[evGW0@PBEsol] TlInBr2Cl in P1: calculated electronic band gap = 2.5 eV
[TM] orthorhombic Ca₆PtAg in Amm2, +2.25% [010] uniaxial strain, lateral dimensions fixed: calculated electronic band gap = 0.0 eV
[MS2] tetragonal BaSr₂Cu in P4mm (remark: doubtful): ⟨vF⟩ = 2.665 10⁵ m/s
[PBEsol] orthorhombic FeNi₄ in Immm, +3% (100) biaxial strain, out-of-plane dimension fixed: DOS within ~0.2 eV of EF = 1.224 states/eV per atom, spin polarization near EF = -72.66 %, largest on-site spin moment = 2.768 Bohr magnetons, energy relative to the unstrained structure = 29.06 meV/atom, mean in-plane stress σ∥ (positive = tensile) = 13.60 GPa
[r²SCAN+rVV10] cubic TiCo₄Pt in F4̄3m (remark: doubtful): calculated electronic band gap = 0.0 eV
[r2SCAN] cubic Mn₂CoGa in F4̄3m, +2.4% (111) biaxial strain, out-of-plane dimension fixed (remark: without LO-TO splitting): highest optical phonon frequency at Γ = 273 cm^-1
[LDA (VWN)] monoclinic Ba₂SrPbTeS₃ in Pm (remark: doubtful: it includes the strain energy of another functional's geometry): enthalpy of mixing ΔH_mix from the P2/m end members Ba₂SrPbTe₄ and Ba₂SrPbS₄ = 27.23 meV/atom
[GFN1-xTB (tight binding)] tetragonal B₅N₂P₂As in I4̄m2, pressurized to 5 GPa: lowest ω_opt(Γ) (< 0 if imaginary) = 168.9 cm^-1
[N12] tetragonal BeOsSi in I4mm: harmonic mean of the directional hole effective masses = 0.313 m0, modulus of rigidity (Hill average) = 203.9 GPa, Young's modulus (Voigt–Reuss–Hill average) = 485.2 GPa, elastic modulus C11 = 495.9 GPa, elastic modulus C12 = 147.6 GPa
[r2SCAN] tetragonal Pt₂CuAl in I4/mmm: enthalpy of formation = -0.8 eV per atom
[HSE06] CuAu-ordered InCuS₂: S-wave velocity of the polycrystalline material = 2.427 km/s, Debye temperature from elastic constants = 291.0 K [experiment: InCuS2 (roquesite, I-42d): Debye temperature 273 K (extrapolated to 0 K)]
[LDA] Sc3Ir2In in P4/mmm: volume = 18 Å^3/atom
[r2SCAN] cubic PdBi₂ in Pa3̄: crystal density = 11.19 g/cm^3, average distance from each atom to its closest neighbor = 2.799 Å, a-axis lattice constant = 6.778 Å, d_avg (Bi site to first-shell neighbours) = 2.799 Å [experiment: PdBi2 (froodite, C2/m): density 11.5 g/cm³ (synthetic, measured)]
[PBEsol] orthorhombic PbCd₂Se₃ in Imm2: direction-averaged optical dielectric constant = 7.669, directionally averaged long-wavelength refractive index = 2.769
[r2SCAN] Ti4BN3 in Pm-3m: Voigt-Reuss-Hill Poisson ratio ν_VRH = 0.215, longitudinal acoustic velocity (polycrystalline average) = 10.01 km/s, S-wave velocity of the polycrystalline material = 6.032 km/s, Debye temperature from elastic constants = 924.5 K
[PBEsol] Bi2Ti4O11 in C2/m, +0.5% uniaxial strain along [010]: volume = 12 Å^3/atom [experiment: unstrained Bi2Ti4O11 (C2/m): volume 12.24 Å³/atom (diffraction)]
[HISS] tetragonal TaVCu₆Zn₄ in I4/mmm, +3.6% shear deformation between [110] and [001] (remark: doubtful: it relaxed to a cell whose proportions differ from the given one's by over 8%): calculated electronic band gap = 0.0 eV
[PET-OMAD-S (machine-learned potential)] rhombohedral Pt₃SiGe₄ in R3m: volume = 19 Å^3/atom
[B3LYP] tetragonal Si₃Ge₂Sn in I4̄m2: calculated minimum direct energy gap = 1.353 eV
[r2SCAN] monoclinic Cu₂CdSiSeTe₃ in Cm: volume = 27 Å^3/atom
[GFN1-xTB (tight binding)] anatase TiO2 in I41/amd, -0.8% biaxial strain in the (001) plane: volume = 10 Å^3/atom [experiment: unstrained TiO2 (I41/amd): volume 11.35 Å³/atom (298 K, diffraction)]
[r2SCAN] FrCsAt2 in P4/mmm, +1.6% biaxial strain in the (001) plane: energy relative to the unstrained structure = 2.000 meV/atom, mean in-plane stress σ∥ (positive = tensile) = 0.364 GPa
[r²SCAN+D3(BJ)] triclinic Li₂CaMgBr₅Cl in P1 (remark: doubtful: it includes the strain energy of another functional's geometry): enthalpy of formation = -2.1 eV per atom
[TM] rhombohedral IrB₄ in R3̄m: volume = 8 Å^3/atom
[PBEsol+SOC] tetragonal TiFe₃Al₂ in P4/mmm: magnetic moment per atom = 0.2 μB per atom
[HSE06+D3(BJ)] NbSnS2Se2 in P-3m1, +1.2% biaxial strain in the (0001) plane (remark: without LO-TO splitting): highest optical phonon frequency at Γ = 375 cm^-1
[PBEsol] rhombohedral GaAlN₂ in R3̄m, +2.4% [112̄0] uniaxial strain: calculated minimum direct energy gap = 2.453 eV
[r2SCAN] tetragonal Be₂SeTe in I4̄2d, +2.25% (100) biaxial strain, out-of-plane dimension fixed: static εr = 8
[r²SCAN+D3(BJ)] tetragonal Cs₃Cd₂Cl₇ in I4/mmm: lowest ω_opt(Γ) (< 0 if imaginary) = 28.36 cm^-1, direction-averaged optical dielectric constant = 2.931, directionally averaged long-wavelength refractive index = 1.712, birefringence n∥ − n⊥ relative to the optic axis = -0.018
[HSE06] MgZnCdO3 in P1: enthalpy of formation = -1.7 eV per atom
[BLYP] Li2ZnGeTe4 in I-4: harmonic mean of the directional hole effective masses = 0.334 m0
[PBEsol] rhombohedral MnRhF₆ in R3̄, keeping the CoRhF₆ lattice: magnetic moment per atom = 0.5 μB per atom